Calculated properties

With HSE06, we obtain for ScO2 (#12) an average volume per atom of 10.5 Å^3/atom.

Calculations on SrTlSCl (R3m) with rVV10 yield an average volume per atom of 30.8 Å^3/atom.

With r2SCAN, we obtain for IrCu (#129) an average volume per atom of 13.0 Å^3/atom.

Calculations on Ga2AlB2N5 (#44) (at 4 GPa) with optB88-vdW yield an average volume per atom of 8.9 Å^3/atom.

Calculations on NaAg2GaCl6 (#146) with PBEsol yield an average volume per atom of 22.3 Å^3/atom.

With PBEsol, we obtain for SnGe4SSe4 (R3m) (remark: doubtful: it relaxed to a cell whose proportions differ from the given one's by over 8%) an average volume per atom of 22.3 Å^3/atom.

Calculations on Ir2Hg5 (#12) with r2SCAN yield an average volume per atom of 22.3 Å^3/atom.

With HSE06, we obtain for BaPtSi3 (#107) an average volume per atom of 19.4 Å^3/atom.

Calculations on GaPd2Cu (#225) with r²SCAN+rVV10 yield an average volume per atom of 13.5 Å^3/atom.

With PBEsol+U, we obtain for 2H-YCuO2 (#194) an average volume per atom of 15.2 Å^3/atom.

With MACE-MPA-0 (machine-learned potential), we obtain for V2Tl (#139) an average volume per atom of 16.3 Å^3/atom.

Calculations on VNbSiGe (#25) with r2SCAN yield an average volume per atom of 15.1 Å^3/atom.

Calculations on ordered Mg0.6Zn0.4 (#164) with SCAN yield an average volume per atom of 19.5 Å^3/atom.

Calculations on La10CuAu (#139) with PBEsol yield an average volume per atom of 30.5 Å^3/atom.

With r²SCAN+rVV10, we obtain for δ1-MoN an average volume per atom of 10.0 Å^3/atom. When MoN (P63mc) is measured, the volume is 10.01 Å³/atom (diffraction).

Calculations on SiGe4C (P3m1) (+2.25% uniaxial strain along [1-100]) with PBEsol yield an average volume per atom of 18.9 Å^3/atom.

Calculations on ordered Mg0.8Zn0.2O (#166) (+1.6% biaxial strain in the (0001) plane) with rigid-ion Morse (force field) yield an average volume per atom of 9.6 Å^3/atom.

With PBEsol, we obtain for TaNb3B3C (#8) an average volume per atom of 10.9 Å^3/atom.

With PBEsol, we obtain for AgInSnTeSe3 (#1) an average volume per atom of 28.8 Å^3/atom.

With PBEsol, we obtain for MgY3N (#47) an average volume per atom of 22.9 Å^3/atom.

Calculations on Ta4CuGa (#97) with r²SCAN-L yield an average volume per atom of 16.4 Å^3/atom.

With PET-MAD-S 1.6 (machine-learned potential), we obtain for chalcopyrite ZnSiSb2 an average volume per atom of 27.5 Å^3/atom.

With r2SCAN, we obtain for Fr2LuAgBr6 (#225) an average volume per atom of 35.3 Å^3/atom.

Calculations on Ta3VRh4 (#139) with HSE06 yield an average volume per atom of 15.0 Å^3/atom.